In experiments on O2Sn (rutile, P42/mnm), the exciton binding energy is 0.033 eV (single crystal, 1.3 K, Rydberg of series n = 2 to 5, exciton absorption series). Calculations on α-PbO2-type O₂Sn (Pbcn) with the Bethe-Salpeter equation (on r2SCAN's bands) yield an E_b^BSE (lowest singlet exciton) of 0.184 eV, an exciton singlet–triplet splitting of 10.4 meV, an offset above S_1 of the lowest singlet exciton that is not optically dark of 0.000 meV and an energy of the first bright exciton relative to the lowest singlet exciton of 115 meV. With r²SCAN, we obtain for tetragonal GeP a current spin polarization P (majority minus minority) of 0.00 %, a minimum directional plasma frequency of 3.09 eV, a largest principal value of the plasma frequency tensor of 9.78 eV, a ρλ of 11.3 10⁻¹⁶ Ω m², a (ρλ)_min (best transport axis) of 8.0 10⁻¹⁶ Ω m² and a resistivity scaling figure of merit ρ_0 × λ (worst axis) of 65.9 10⁻¹⁶ Ω m². Calculations on Li2Y2MgHfZr3N8 (P3m1) with isotropic Eliashberg theory in r2SCAN yield a superconducting critical temperature T_c (isotropic Migdal–Eliashberg, r2SCAN) of 0.5 K. With r²SCAN, we obtain for LaN (I4mm) a shear elastic modulus of 53.4 GPa and a Young's modulus (Y) of 139 GPa. With r2SCAN+U, we obtain for tetragonal NbO₄V (I4₁md) a net spin moment of 0.33 Bohr magnetons per atom. Calculations on Nd7ThB48 (Pm-3m) with r²SCAN yield an average volume per atom of 10.0 Å^3/atom. With a learned potential, on a structure that the potential relaxed and DFT didn't, we obtain for hexagonal B₆HfTaZn (P6̄m2) a mean atomic volume of the structure optimised with a machine-learned potential and not with DFT of 9.33 Å^3/atom, a formation energy from a machine-learning potential on its own relaxed structure without DFT relaxation of -0.483 eV/atom and a ML-potential decomposition energy (negative if stable, structure relaxed by the potential and not by DFT) of 128 meV/atom. Calculations on tetragonal GeO₄Ti (I4̄) with HSE yield a calculated direct gap E_g^dir of 6.36 eV, a calculated E_g (with SOC) of 6.18 eV, a volumetric mass density of 2.39 g/cc and a formation energy with respect to competing phases of 36 meV/atom. As measured, Cs3Cu5O4 (P21/c) has a volume of 23.04 Å³/atom (diffraction). Calculations on Cs3Cu5O4 (C2/m) with r2SCAN+U yield an average volume per atom of 24.9 Å^3/atom. With GGA-PBEsol, we obtain for rhombohedral BiTi₃ (R3̄c) a volumetric mass density of 8.13 g/cc, a formation energy with respect to competing phases of 18 meV/atom and a DOS(E_F) of 1.60 per eV per atom. With Boltzmann equation in r2SCAN+rVV10, we obtain for monoclinic AgAsCuP₃ (P2₁/c) an average phonon broadening relative to mode frequency at 300 K from the BTE with the r2SCAN functional of 9.20 %. With r2SCAN+U, we obtain for hexagonal FLi₂O₂V (P6₃/mmc) a volumetric mass density of 3.95 g/cc and a formation energy with respect to competing phases of 49 meV/atom. Calculations on Mg3CdS4 (Pm-3m) with HSE yield a calculated direct gap E_g^dir of 2.31 eV, a volumetric mass density of 3.54 g/cc and a formation energy with respect to competing phases of 57 meV/atom. Calculations on trigonal Mg₄Mo₃O₁₆W₃ (P3m1) (temperature: 300) with Boltzmann equation in PET-MAD, on a structure that the potential relaxed and DFT didn't yield an isotropic average of the lattice thermal conductivity κ_l at 300 K from MLP-based BTE calculations of 14.20 W/m·K, a maximum directional lattice thermal conductivity κ_lat at T = 300 K (BTE with MLIP force constants) of 17.83 W/m·K, a Boltzmann-transport lattice thermal conductivity κ_l along the poorest-conducting direction at 300 K from a machine-learned force field of 6.95 W/m·K, a κ_ph anisotropy ratio (max/min, 300 K, MLFF + BTE) of 2.56, an isotopically pure mean κ_L at 300 K (MLIP, BTE) of 14.56 W/m·K and a MLIP-BTE average phonon linewidth normalized by frequency at 300 K of 0.89 %. With r2SCAN+rVV10, we obtain for MgBeC (P4/nmm) (temperature: 300) a r2SCAN Boltzmann-transport lattice thermal conductivity κ_l along the best-conducting direction at 300 K of 15.12 W/m·K, a directionally averaged lattice thermal conductivity κ_l at 300 K for a monoisotopic composition (Peierls–Boltzmann equation, r2SCAN) of 14.28 W/m·K, a fractional four-phonon contribution to the inverse lifetime of heat-carrying phonons at 300 K from Boltzmann transport theory at the r2SCAN level of 4.0 %, a phonon mean free path at which the normalized cumulative κ_L reaches 0.5 (BTE with r2SCAN, T = 300 K) of 12.1 nm, a r2SCAN-BTE κ_l ∥ a at 300 K of 15.12 W/m·K and a BTE-calculated b-direction phonon thermal conductivity κ_ph at 300 K in r2SCAN of 15.12 W/m·K. With r²SCAN, we obtain for tetragonal Hf₂S₄Zn (P4̄m2) a width of the energy window where the principal components of Re ε differ in sign of 0.00 eV, a C* of 23, a CIE L* of 40, an a* of 11, a CIELAB yellow-blue coordinate b* of -20 and a minimum plasma frequency over polarization directions of 1.69 eV.